GGA-PBEsol run on Nb5ZrN6 (space group R32), at 6 GPa finished: electronic density of states near the Fermi level (within about 0.4 eV) = 0.275 states/eV per atom
DFT-LDA run on Zr2TiN3 (space group P-3m1) finished: electronic density of states near the Fermi level (within about 0.2 eV) = 0.330 states/eV per atom
DFT-LDA run on InGa2AlSe4 (space group P3m1), +1% biaxial strain in the (0001) plane finished: CBM effective mass = 0.09 m_0
GGA-PBE run on SnSiO4 (space group Cmmm), +0.8% biaxial strain in the (100) plane finished: d_max from Sn to its first coordination shell = 2.123 Å, ε_⊥ (normal to the (100) plane) = -0.394 %
revTPSS run on AgNS2 (space group Imm2), at 8 GPa finished: electronic density of states near the Fermi level (within about 0.2 eV) = 0.448 states/eV per atom, average band velocity magnitude at E_F = 4.692 10⁵ m/s
GGA-PBEsol run on ordered Hf0.25Zr0.5Ti0.25N (space group Pmm2) finished: formation energy from the elements = -1.9 eV/atom
optB88-vdW run on InMn2NaS4 (space group I-42m) finished: harmonic average of the effective mass of holes over crystal directions = 1.591 m_0, maximum spin magnetic moment on a single atom = 4.127 Bohr magnetons
DFT-LDA run on PbZrO3 (space group P4mm) finished: crystal density = 8.167 g cm⁻³, average nearest-neighbour interatomic distance = 2.121 Å, unit-cell parameter a = 4.085 Å, lattice parameter c = 4.222 Å, ⟨d⟩ from the Zr site to its 5 NNs = 2.050 Å; vs experiment: PbZrO3 (Pbam): density 8.3 g/cm³
PBE+SOC run on ReMoS2Se2, sheet, +4.5% uniaxial strain in its plane, at right angles to a shortest lattice vector (remark: doubtful) finished: work function φ = 4.9 eV
PBE+D3(BJ) run on Bi2Sb4Se2Te7 (space group C2/m), +0.8% uniaxial strain along [010] finished: calculated E_gap = 0.0 eV
GGA-PBE run on NiCo2Si6 (space group I4/mmm), -2% uniaxial strain along [100] finished: lattice parameter c = 16.35 Å, crystal density = 4.956 g cm⁻³, average nearest-neighbour interatomic distance = 2.304 Å, d_min(Si–first shell) = 2.289 Å, d_max from Si to its first coordination shell = 2.348 Å, average strain perpendicular to the loading direction = 0.660 %
GGA-PBEsol run on sodium tetrafluoroscandate (space group R-3m) finished: lowest q = 0 optical phonon frequency ν_opt (minus sign if imaginary) = 123.4 1/cm, mean electronic dielectric constant ε_∞ = 2.414, static refractive index n(0) averaged over directions = 1.554, birefringence (n_e − n_o) = 0.000; vs experiment: NaScF4 (hexagonal): refractive index 1.431 (at 589 nm, in the basal plane)
PW91 run on cubic lead titanium oxide (remark: doubtful: it includes the strain energy of another functional's geometry) finished: formation energy from the elements = -2.3 eV/atom; vs experiment: PbTiO3 (distorted CaTiO3 type, P4mm): formation enthalpy -286.5 kcal/mol (298 K)
rev-vdW-DF2 run on MoW2Ta2 (space group Fmm2), -0.8% uniaxial strain along [001] finished: atomic volume = 17 Å^3/atom
GGA-PBE run on ordered Mg0.5Cd0.25Hg0.25Te (space group Cm) finished: harmonic average of the effective mass of holes over crystal directions = 0.233 m_0
MACE-MPA-0 (machine-learned potential) run on TiSiC2 (space group P-4m2) finished: formation energy from the elements = 0.0 eV/atom
GGA-PBEsol run on Hf2N2O (space group P2/c) finished: formation energy from the elements = -2.3 eV/atom
GGA-PBE run on hexagonal gadolinium(III) oxide (space group P-3m1) finished: atomic volume = 14 Å^3/atom; vs experiment: Gd2O3 (Ia-3): volume 15.80 Å³/atom (293 K, diffraction)
GGA-PBE run on ordered In0.25Ga0.75P (space group Pm) finished: atomic volume = 22 Å^3/atom
DFT-LDA run on CdPbSe2 (space group R3m) finished: CBM effective mass = 0.23 m_0
GGA-PBE run on PtAlMo6 (space group Pm-3) (remark: doubtful: it includes the strain energy of another functional's geometry) finished: formation energy from the elements = -0.2 eV/atom
GGA-PBE run on Mn2VSi12 (space group C2/c) finished: maximum spin magnetic moment on a single atom = 0.610 Bohr magnetons
GGA-PBE run on TaPb2RuO6 (space group Fm-3m) finished: lowest q = 0 optical phonon frequency ν_opt (minus sign if imaginary) = -106.8 1/cm
EAM (force field) run on Al2CuAg (space group P2/m), +2.4% biaxial strain in the (001) plane (remark: doubtful: it relaxed to a cell whose proportions differ from the given one's by over 8%) finished: energy difference ΔE with respect to the unstrained lattice = 10.30 meV per atom, mean in-plane stress (negative in compression) = 4.081 GPa
r²SCAN run on ordered Sn0.125Si0.875 (space group P3m1), +1.2% uniaxial strain along [0001] finished: atomic volume = 22 Å^3/atom
GGA-PBEsol run on ordered Zn0.5Cd0.5Co2O4 (space group F-43m) finished: CBM effective mass = 1.00 m_0
SCAN run on NiAs-type beryllium telluride finished: atomic volume = 19 Å^3/atom
GW (G0W0@PBE) run on ordered Sn0.25Si0.75O2 (space group C2) finished: calculated minimum direct energy gap = 6.619 eV
r²SCAN run on FeVN2 (space group P-4m2) finished: net magnetization = 0.8 μ_B/atom
GGA-PBEsol run on W2MoO9 (space group Cmmm), +3% uniaxial strain along [001] finished: calculated minimum direct energy gap = 1.051 eV
GGA-PBE run on Sn2Fe5ScC2 (space group I4/mmm) (remark: not the ground state; doubtful) finished: electronic density of states near the Fermi level (within about 0.2 eV) = 0.908 states/eV per atom
EAM (force field) run on PdPtNi2 (space group I4/mmm) finished: elastic stiffness constant C44 = 89.58 GPa, Poisson's ratio (Hill) = 0.372, aggregate compressional wave velocity V_P = 4.485 km s⁻¹, polycrystalline transverse sound velocity = 2.022 km s⁻¹, Debye temperature from elastic constants = 290.6 K